PBE gives Cu substituting for Mg (site 7 of 7) in Mg14ZnGa (space group Amm2) (1 in 28) a lattice constant a of 9.994 Å, a lattice constant b of 6.331 Å, a lattice constant c of 10.79 Å, a mean distance from the doped site to its 12 nearest neighbours of 3.035 Å and a change in volume per atom of -2.217 %. PBEsol gives a neutral V(Se) center (next to 1 Hf and 2 Zr) in ordered Hf₀.₅Zr₀.₅Se₂ (space group I-4m2) (30-atom host supercell, chemical potentials taken from the elemental phases) a defect formation energy of 2.29 eV. SevenNet-0 (machine-learned potential) predicts that PdNiGeSi (space group Pmc2₁) has a shear modulus (Hill average) of 31.95 GPa and a Young's modulus (Hill average) of 89.54 GPa. LDA predicts that a neutral V(Ti) center in titanium orthosilicate (space group F-43m) (24-atom supercell) has a net spin moment of the cell of 4 μB and a largest spin moment on one atom of 0.648 μB. r2SCAN gives the FeNiB₂ (010) surface (space group Pmc2₁) (t_film = 11.7 Å) a net moment of 0.37 μB/atom. PBEsol+D3 gives the (0001) surface of beta-Ge3N4 (space group P63/m) (6.2 Å film) (remark: doubtful: it includes the strain energy of another functional's geometry) a surface energy of 2.27 J/m2. PBE predicts that an Al(Zn) center in Cd₂ZnS₃ (space group P3m1) (1 of 4 replaced) has a substitution energy of 0.37 eV. PW91 predicts that the pyrite palladium diselenide (100) surface (t_film = 6.3 Å) (remark: doubtful: it includes the strain energy of another functional's geometry) has a surface energy of 0.07 J/m2. PBEsol gives the (010) surface of Si2GeN4 (space group P21/m) (7.4 Å film) a theoretical smallest direct gap of 1.065 eV. SCAN gives a neutral V(Si) center (site 2 of 2) in Ge₅Si (space group R3) (24-atom supercell, Si-rich conditions) (remark: doubtful: it includes the strain energy of another functional's geometry) a defect formation energy of 2.88 eV. HSE06@PBE gives a neutral Oᵢ center in Ba₂LaNbO₆ (space group C2/m) (30-atom supercell) a theoretical widest gap near the Fermi level of 4.947 eV and a theoretical gap between filled and empty levels of 4.947 eV. r2SCAN+rVV10 gives a sheet of CdH2O2 (space group P-3m1) (4 layers) a height between the outermost atoms of 17.96 Å and a mean spacing of the layers of 4.601 Å. MACE-MPA-0 (machine-learned potential) predicts that KNiS₂ (space group C2/c) (remark: doubtful: it relaxed to a cell whose proportions differ from the given one's by over 8%) has a volume of 23.9 Å³/atom. LDA predicts that a sheet of Cd2AsI (space group P3m1) (3 layers) (remark: doubtful) has a work function of 4.17 eV. SevenNet-l3i5 (machine-learned potential) gives CoAgAs₂ (space group P-3m1) an energy of formation of -0.11 eV/atom. PBE gives a (100)-oriented slab of AgIn (~12 Å thick ({101} of the parent tetragonal lattice), outermost In replaced by Sn) a mean distance to the nearest neighbour of 2.936 Å, a height between the outermost atoms of 9.969 Å and a distance from a replaced site to the nearest atom of the rest of the film of 3.068 Å. PBE gives a neutral V(Ce) center in CeNiAs (space group P6₃/mmc) (24-atom supercell) (remark: doubtful) a density of states within about 0.4 eV of the Fermi level of 1.461 states/eV per atom and a spin polarisation near the Fermi level of 48.75 %. PW91 predicts that the wurtzite indium antimonide (10-10) surface (t_film = 4.0 Å) has an ionization energy of 4.70 eV. Experiment gives InSb (F-43m) an ionisation energy of 4.8 eV (photoemission threshold). PBE predicts that the HfTaNb₂N₄ (11-20) surface (space group P3m1) (t_film = 4.5 Å) has a density of states within about 0.2 eV of the Fermi level of 0.714 states/eV per atom. PBEsol gives the Cd₂AsCl (11-20) surface (space group R3m) (t_film = 8.8 Å) an ionization energy of 5.23 eV. optB88-vdW gives the bcc molybdenum (110) surface (t_film = 19.8 Å) a density of states within about 0.2 eV of the Fermi level of 0.783 states/eV per atom. HSE06 gives bulk Janus 3R-MoSSe a theoretical smallest direct gap of 2.144 eV. r2SCAN gives a neutral V(Nb) center in ordered Ta₀.₅Nb₀.₅C (space group R-3m) (28-atom host supercell, chemical potentials taken from the elemental phases) a defect formation energy of 3.87 eV. SevenNet-l3i5 (machine-learned potential) gives tin diselenide (space group Fd-3m) a longitudinal speed of sound in a polycrystal of 2.907 km/s, a transverse speed of sound in a polycrystal of 1.566 km/s and an elastic Debye temperature of 170.4 K. When SnSe2 (1T, CdI2-type, P-3m1) is measured, the Debye temperature is 180 K (powder, calorimetric, low-temperature heat capacity).